First-principles data

When GaAl2N3 (P3m1) (-2% (0001) biaxial strain) is calculated with PBE, the theoretical energy gap is 2.93 eV. In experiments on GaAl2N3 (alloy, P63mc), the band gap is 4.87 eV (film, optical transmittance and reflectance).
When GaAlN2 (P3m1) is calculated with HSE06@PBE, the theoretical energy gap is 4.22 eV.
When Mg2Si (Fm-3m) (+1.2% uniaxial strain along [111]) is calculated with HSE03, the theoretical energy gap is 0.42 eV. In experiments on unstrained Mg2Si (Fm-3m), the band gap is 0.77 eV (extrapolated to 0 K).
We ran PBE on CsCl-type CaCd and found that its theoretical energy gap is 0.00 eV.
We ran GW (G0W0 from PBE) on LaYO3 (lanthanum yttriate) (P3m1) (at p = 1.5 GPa) and found that its theoretical energy gap is 5.91 eV.
When rock-salt NaCl (Fm-3m) (+1.5% (001) biaxial strain) is calculated with optB88-vdW, the theoretical energy gap is 5.08 eV. Experimentally, unstrained NaCl (NaCl type, Fm-3m) has a band gap of 8.5 eV.
When galena (lead monosulfide) (Fm-3m) is calculated with HSE06@PBE, the theoretical energy gap is 0.66 eV. When PbS (Fm-3m) is measured, the band gap is 0.4 eV (galena).
When rock-salt CaO (Fm-3m) (+1.6% uniaxial strain along [111]) is calculated with PBE0@PBE, the theoretical energy gap is 6.34 eV. In the lab, unstrained CaO (Fm-3m) shows a band gap of 7.0 eV.
We ran GW (G0W0 from PBEsol) on BN (boron nitride) (Fmm2) (+1% (010) biaxial strain) and found that its theoretical energy gap is 4.94 eV. Measurements on unstrained BN (adamantine) find a band gap of 6.5 eV (300 K).
When rock-salt rubidium hydride (Fm-3m) is calculated with GW (G0W0 from PBE), the theoretical energy gap is 5.22 eV. Measurements on it find a band gap of 4.91 eV (powder, optical transmission).
When SbGaNAs (Pmm2) is calculated with PBE, the theoretical energy gap is 0.00 eV.
When rock-salt lead monoselenide (+4.5% uniaxial strain parallel to [001]) is calculated with HSE06@PBE, the theoretical energy gap is 0.62 eV. Experiment gives unstrained PbSe (Fm-3m) a band gap of 0.26 eV (295 K, optical absorption edge).
When TiTa2C3 (P-3m1) is calculated with r²SCAN, the theoretical energy gap is 0.00 eV.
We ran AM05 on GaB2N2P (I-4m2) and found that its theoretical energy gap is 0.78 eV.
We ran PBE on B1 barium monosulfide (+1% (001) biaxial strain) and found that its theoretical energy gap is 2.16 eV. Measurements on unstrained BaS (NaCl type, Fm-3m) find a band gap of 3.81 eV (single crystal, 2 K, indirect, X conduction band to Γ valence band).
When Li4Zn4As3P (P-43m) is calculated with HSE06, the theoretical energy gap is 1.60 eV.